First-principles data

Formula, Space group, System, Method, Remark, Result, measured
(010) ZnSiS₃ surface, "Cc, no. 9", 22.2 Å slab, GGA-PBE, doubtful: it includes the strain energy of another functional's geometry, surface formation energy 0.40 J/m2, -
ordered InGa₀.₅Al₀.₅S₃, "R3, no. 146", "neutral In vacancy defect (Vac_In) (site 2 of 2), supercell size: 30 atoms, reference: pure elements", SevenNet-0 (machine-learned potential), -, formation energy E_f 3.20 eV, -
(112̄0) ordered Ge₀.₇₅Si₀.₂₅ surface, "R3m, no. 160", 12.0 Å thick hydrogen-passivated film, GGA-PBE, -, E_vac − E_VBM 4.41 eV, -
BaS2, C2/c, -, PET-MAD-S 1.6 (machine-learned potential), -, E_f -1.73 eV per atom, -
GaAl3As4, Cc, -, PBE+D3(BJ), doubtful: it includes the strain energy of another functional's geometry, E_f -0.39 eV per atom, -
ordered Si₀.₅Ge₀.₅, "R3̄m, no. 166", "C substitutional on Ge (C_Ge), substitution level 1/14", GGA-PBEsol, -, energy of substitution 1.44 eV, -
(110) Fe₂CoNi surface, "Pmmm, no. 47", 6.1 Å slab, EAM (force field), -, surface formation energy 1.59 J/m2, -
Pt₂CdSn, "P6̄m2, no. 187", -, GGA-PBE, -, a 4.145 Å; c lattice constant 5.604 Å; theoretical density 12.38 g/cm3; ⟨d_NN⟩ 2.770 Å; shortest interatomic contact 2.767 Å, -
zincblende InN, -, -, PET-MAD-S 1.6 (machine-learned potential), -, longitudinal sound velocity v_l (polycrystalline) 5.521 km/s; transverse wave speed c_T in a polycrystalline solid 2.779 km/s; Debye temperature from elastic constants 371.4 K, "InN (wurtzite, P63mc): Debye temperature 660 K (calorimetric, calorimetry)"
(010) VWSi₄ surface, "Cmmm, no. 65", 7.8 Å slab, MACE-MPA-0 (machine-learned potential), -, surface formation energy 1.92 J/m2, -
ordered InTe₀.₅Se₀.₅, "R3m, no. 160", -, DFT-LDA, -, E_f -0.39 eV per atom, -
(110) Pt2Mo-type VNi₂ surface, -, 10.3 Å slab, GGA-PBEsol, doubtful: it includes the strain energy of another functional's geometry, surface formation energy 2.55 J/m2, -
orthorhombic TiNiSi, Pnma, "Ge substituting for Si, 1 in 8", GGA-PBEsol, -, energy of substitution 0.50 eV, -
In₂Te₅, "Cmc2₁, no. 36", "free-standing 2D crystal, 1L", PBE+D3(BJ), -, ⟨d_NN⟩ 2.827 Å; out-of-plane distance between the outermost atoms 4.168 Å; a 4.312 Å; b lattice parameter 16.34 Å, -
GeC, -, free-standing 2D crystal, revTPSS, -, E_vac − E_CBM 2.68 eV, -
TaSi₃C₄, "P3m1, no. 156", -, GGA-PBE, -, average DOS within approximately ±0.4 eV of the Fermi level 0.226 states/eV per atom, -
Ni, Fm-3m, "(001) surface, 8.7 Å film", GGA-PBE, doubtful: it includes the strain energy of another functional's geometry, surface formation energy 2.21 J/m2, Ni (Fm-3m): mean surface energy 2.28 J/m² (solid-vapor surface)
TiMoS₃Se, "P3m1, no. 156", "neutral Ti vacancy defect (Vac_Ti), 24 atoms/cell", PBE+D3(BJ), doubtful, average DOS within approximately ±0.4 eV of the Fermi level 0.139 states/eV per atom, -
IrCo₂NiSi₄, "Pm, no. 6", "Cu substitutional on Co (Cu_Co) (site 1 of 2), substitution level 1/8", DFT-LDA, -, average DOS within approximately ±0.4 eV of the Fermi level 0.328 states/eV per atom, -
(100) theta-Al₂O₃ surface, -, 17.0 Å slab, rigid-ion Morse (force field), -, surface formation energy 1.73 J/m2, Al2O3 (phase not stated): mean surface energy 0.905 J/m² (polycrystal)
SnPt₂S₃Se₃, "P3m1, no. 156", -, B3LYP, -, calculated widest gap in the density of states around E_F 1.446 eV; calculated gap between the highest occupied and lowest unoccupied levels 1.446 eV, -
ordered Al₀.₂₅In₀.₇₅N, "P6₃mc, no. 186", -, RPBE, doubtful: it includes the strain energy of another functional's geometry, E_f -0.21 eV per atom, -
Li4RhH4, I4/m, -, DFT-LDA, -, average volume per atom 8.4 Å³ per atom, volume 9.18 Å³/atom (diffraction)
3C-SiC, "F4̄3m, no. 216", -, HSE03, -, calculated band gap 2.04 eV, "band gap 2.39 eV (3C, 298 K)"
ordered In₀.₅Ga₀.₅As, "P4̄m2, no. 115", "neutral In vacancy defect (Vac_In) (site 2 of 2), 24 atoms/cell", GGA-PBEsol, -, average outward movement of the atoms coordinating the defect site -0.389 Å; maximum host-atom displacement Δr_max 0.477 Å, -
Bi4SeS5, Pm, "sheet, 2 layers", r2SCAN+D4, -, calculated E_g^dir 1.000 eV, -
Mn2FeCo3P3, Amm2, -, GGA-PBEsol, "doubtful: the average over energy may be far from the value at the Fermi level itself, and can even change the other way", average DOS within approximately ±0.4 eV of the Fermi level 0.646 states/eV per atom; spin polarisation of the electronic states near the Fermi level -31.28 %, -
TaNb₂VO₈, "C222, no. 21", -, GGA-PBE, -, average DOS within approximately ±0.4 eV of the Fermi level 0.373 states/eV per atom; spin polarisation of the electronic states near the Fermi level -18.73 %; largest on-site spin moment 1.618 μB, -
Sr₂SbVO₆, "Fm3̄m, no. 225", -, r²SCAN, -, largest on-site spin moment 1.847 μB, -
Ba2ReGeO6, P-3m1, -, rSCAN, doubtful: it includes the strain energy of another functional's geometry, excess enthalpy over a mechanical mixture of P63/mmc BaReO₃ and P63/mmc BaGeO₃ 19.54 meV/atom, -
(101̄0) In₂AlP₃ surface, "P3̄m1, no. 164", 13.2 Å slab, GGA-PBE, -, ⟨d_NN⟩ 2.543 Å; film thickness (nucleus to nucleus) 13.55 Å; shortest interatomic contact 2.338 Å, -
wurtzite CdSe, P63mc, "(10-10) surface, 7.6 Å film", r²SCAN, -, E_vac − E_CBM 4.22 eV, "CdSe (hexagonal, P63mc): electron affinity 4.95 eV"